DFT results

PBE predicts that chalcopyrite GaCuSe2 (2 GPa) (remark: without LO-TO splitting) has a highest Γ-point phonon frequency of 251 cm^-1. Experiment gives GaCuSe2 (I-42d) at ambient pressure a highest zone-centre phonon of 257 cm⁻¹ (polarised infrared reflectivity).

SevenNet-0 (machine-learned potential) gives orthorhombic Ta2FeScO8 in No. 44 (remark: without LO-TO splitting) a highest Γ-point phonon frequency of 793 cm^-1.

LDA gives tetragonal Hg3S2Te in No. 139 (remark: without LO-TO splitting) a highest Γ-point phonon frequency of 242 cm^-1.

LDA predicts that trigonal Zn2MgS3 in No. 156 ((0001) biaxial strain, ε = +3%) (remark: without LO-TO splitting) has a highest Γ-point phonon frequency of 374 cm^-1.

PBEsol gives LiH in Fm-3m (-2% biaxial strain in the (001) plane) (remark: without LO-TO splitting) a highest Γ-point phonon frequency of 710 cm^-1. Measurements on unstrained LiH (Fm-3m) find a highest zone-centre phonon of 592 cm⁻¹ (zone-centre TO phonon).

rigid-ion Morse (force field) gives tetragonal SnSi3O8 in No. 115 (remark: without LO-TO splitting) a highest Γ-point phonon frequency of 1081 cm^-1.

PET-OMat-S (machine-learned potential) predicts that HgZn2SeTe2 in P3m1 (-2.4% biaxial strain in the (0001) plane) (remark: without LO-TO splitting) has a highest Γ-point phonon frequency of 204 cm^-1.

PBEsol predicts that tetragonal HfSiO4 in No. 119 (remark: without LO-TO splitting) has a highest Γ-point phonon frequency of 803 cm^-1. In experiments on HfSiO4 (I41/amd), the highest zone-centre phonon is 1018 cm⁻¹ (Raman spectroscopy).

SevenNet-l3i5 (machine-learned potential) predicts that Zr3HfS8 in P-4m2 (remark: without LO-TO splitting) has a highest Γ-point phonon frequency of 359 cm^-1.

PBEsol gives a 2D sheet of TiBr3 (remark: without LO-TO splitting) a highest Γ-point phonon frequency of 318 cm^-1.

r²SCAN gives 2H-SiC (ε_biax = +1.5% in the (0001) plane, all other strains zero) (remark: without LO-TO splitting) a highest Γ-point phonon frequency of 828 cm^-1. In the lab, unstrained SiC (3-layer polytype, F-43m) shows a highest zone-centre phonon of 795 cm⁻¹ (Raman).

PET-OMat-S (machine-learned potential) gives cubic InLi2La in No. 225 (0.5 GPa) (remark: without LO-TO splitting) a highest Γ-point phonon frequency of 314 cm^-1.